Simulation summary

1. KSmTe2 (R-3m): PBEsol net spin moment 1.25 μB/atom
2. PdAg2Cu3Sn6 (P3m1), +2% uniaxial strain along [0001]: HSE06 calculated E$_g$ 0.00 eV
3. Fe5CoRh2 (I4/mmm), -1.5% biaxial strain in the (001) plane: LDA net spin moment 2.12 μB/atom
4. Al5As3Se3 (Pmm2), at 1.5 GPa: HSE06 volume 23.4 Å3/atom
5. CO$_2$ (I$\bar{4}$2d, no. 122): HSE06 elastic constant C$_{33}$ 341.5 GPa, elastic constant C$_{44}$ 183.7 GPa, polycrystalline Poisson's ratio ν (Hill average) 0.162, polycrystalline longitudinal elastic wave velocity v$_l$ 10.39 km/s, transverse sound velocity v$_t$ of the polycrystalline aggregate 6.602 km/s, elastic-constant Debye temperature T$_D$ 1102 K; vs expt.: CO2 (Pa-3): Poisson's ratio = 0.26 (80 K), longitudinal speed of sound = 2.9 km/s (80 K, sound velocity measurement by Yamashita and Kato), transverse speed of sound = 1.65 km/s (80 K, sound velocity measurement by Yamashita and Kato), Debye temperature = 151.8 K (calorimetric, low-temperature limit)
6. NpNi$_2$Ge$_2$ (P4/mmm, no. 123): PBEsol net spin moment 0.01 μB/atom
7. PbSnSeTe (Amm2): r2SCAN+rVV10 volume 29.9 Å3/atom
8. C6H12AgN2O8 (P-1), at 4 GPa: HSE06+D3(BJ) volume 8.0 Å3/atom
9. Ta$_7$Co (Pm$\bar{3}$, no. 200): r2SCAN lattice parameter along the a axis 5.176 angstrom, volumetric mass density 15.88 g cm⁻³, mean NN distance 2.638 angstrom, shortest center-to-vertex distance in the Co coordination polyhedron 2.885 angstrom, longest Co–neighbour distance in the first coordination sphere 2.885 angstrom
10. CaNi$_2$AlGa (I$\bar{4}$m2, no. 119): LAK calculated E$_g$ 0.00 eV
11. In3GaS4 (Cm), +2% biaxial strain in the (100) plane, other dimensions held: r2SCAN+D3(BJ) CBM effective mass 0.18 mₑ
12. RbNaGeF$_6$ (P312, no. 149): PBE0 volume 17.7 Å3/atom
13. Sc$_2$FeGa$_4$Sn$_2$ (I4/mmm, no. 139), under biaxial strain of +0.75% in the (001) plane: OFR2 (remark: doubtful) density of states N(E) averaged over approximately E$_F$ ± 0.2 eV 0.258 states/eV per atom
14. MoCo$_4$Pt (F$\bar{4}$3m, no. 216): r2SCAN (remark: doubtful) volume 12.3 Å3/atom
15. Cd$_2$HfTiO$_6$ (R3, no. 146), +3% [0001] uniaxial strain: PBEsol volume 12.6 Å3/atom
16. HfZr$_2$C$_2$ (Immm, no. 71): r2SCAN heat of formation -0.88 eV atom⁻¹
17. KInBiH (P3m1, no. 156): rev-vdW-DF2 (remark: doubtful: the gap is so narrow that the bands may be crossed or inverted) calculated E$_g$ 0.09 eV
18. B$_6$NP$_5$ (Pmm2, no. 25), under biaxial strain of +3% in the (001) plane: r2SCAN volume 11.2 Å3/atom
19. LaCoPb (P4/nmm, no. 129): WC calculated E$_g$ 0.00 eV
20. Ta$_5$Cr$_2$ (R$\bar{3}$m, no. 166): PBEsol volume 15.8 Å3/atom
21. Pd5Sn (C2/m): MACE-MPA-0 (machine-learned potential) volume 16.1 Å3/atom
22. MgTaIr$_2$ (Fm$\bar{3}$m, no. 225): MN12-SX density of states N(E) averaged over approximately E$_F$ ± 0.2 eV 0.640 states/eV per atom, average v$_F$ 5.463 10⁵ m/s
23. Ag3Cu5 (P2/m), +3% biaxial strain in the (001) plane: HLE17 (remark: doubtful: the k-mesh, or the interpolation on it, may be too coarse) density of states N(E) averaged over approximately E$_F$ ± 0.2 eV 0.266 states/eV per atom
24. K2CoF6 (Fm-3m): r2SCAN volume 14.8 Å3/atom
25. Cu2PbS2Te (Imm2), at 1.5 GPa: LDA calculated E$_g$ 0.00 eV
26. Y$_2$MnS$_4$ (Fd$\bar{3}$m, no. 227), +2% [001] uniaxial strain: PBEsol net spin moment 0.71 μB/atom
27. In$_2$Ga$_3$Al$_3$As$_8$ (P3m1, no. 156): PBEsol+D3 calculated E$_g$ 0.38 eV
28. NiMo$_7$ (P4/mmm, no. 123): MACE-MPA-0 (machine-learned potential) lowest optical phonon frequency at Γ (imaginary shown as negative) 90.49 cm-1
29. Sr4Mg4SnSb3 (Pm): PET-OMAD-S (machine-learned potential) B$_0$ 35 GPa
30. Sr$_2$NiO$_2$ClI (I4mm, no. 107): PET-OMat-S (machine-learned potential) (remark: doubtful: it relaxed to a cell whose proportions differ from the given one's by over 8%) elastic constant C$_{44}$ 6.07 GPa, polycrystalline Poisson's ratio ν (Hill average) 0.268
31. Zr$_6$MnSn$_2$ (P$\bar{6}$2m, no. 189): SOGGA11 volume 22.2 Å3/atom
32. Ba2TiSnS6 (P4mm): r2SCAN (remark: doubtful: the gap is so narrow that the bands may be crossed or inverted) calculated E$_g$ 0.07 eV